First-principles data

Compound; Space group; Theory; Remark; Result; observed
BaClNSr; R3m, No. 160; PET-MAD-S 1.6 (machine-learned potential); -; "mean lattice thermal conductivity at 300 K 2.228 W/(m K); lattice thermal conductivity across the c axis at 300 K 2.663 W/(m K); lattice thermal conductivity along the c axis at 300 K 1.358 W/(m K); mean lattice thermal conductivity at 300 K with a single isotope of each element 2.240 W/(m K)"; -
Ru3Si2Ta; P4/mmm, No. 123; HSE06; -; volume 13 Å³/atom; -
AgCoPd2As2; P-4m2; AM05; -; magnetic moment 0.2 μB/atom; -
Mo2PtRh; Pmmm, No. 47; PBEsol; -; volume 15 Å³/atom; -
CoF3; R-3c, No. 167; TM; -; magnetic moment 0.9 μB/atom; -
I4Li2Mg; C2/m, No. 12; PBEsol; -; "lowest optical phonon at the zone centre (negative if imaginary) 34.18 cm⁻¹; mean electronic relative permittivity 3.933; long-wavelength refractive index (mean over directions) 1.983"; -
AuCsPbTe2; Cmme, No. 67; r2SCAN; -; volume 41 Å³/atom; -
Bi6La2LuY3; C2/m, No. 12; SOGGA; -; volume 31 Å³/atom; -
Bi2Se2Te; Immm, No. 71; PBEsol+D3(BJ); -; volume 30 Å³/atom; Bi2Se2Te (R-3m): volume = 29.43 Å³/atom (diffraction)
CoFe6Ni3; Amm2, No. 38; PBEsol; -; bulk modulus 190 GPa; -
LaLuO3; P-6m2, No. 187; SOGGA; -; "elastic constant C13 54.16 GPa; elastic constant C33 335.2 GPa; elastic constant C44 32.90 GPa; Poisson's ratio (Hill average) 0.340; longitudinal speed of sound in a polycrystal 5.157 km/s; transverse speed of sound in a polycrystal 2.538 km/s"; -
HgS3Zn2; R3m, No. 160; PBEsol; doubtful; static dielectric constant 12; -
Na2YGaS4; I-4; r²SCAN+D3(BJ); doubtful: it relaxed to a cell whose proportions differ from the given one's by over 8%; hole mass (harmonic mean over directions) 2.201 m_e; -
AsCuNa5Sb; R3m, No. 160; r2SCAN; -; volume 24 Å³/atom; -
As2Ca3; P-3m1, No. 164; PBEsol; -; volume 27 Å³/atom; -
MgSeTe4Zn4; Imm2, No. 44; HSE06; doubtful: it includes the strain energy of another functional's geometry; formation energy -0.8 eV/atom; -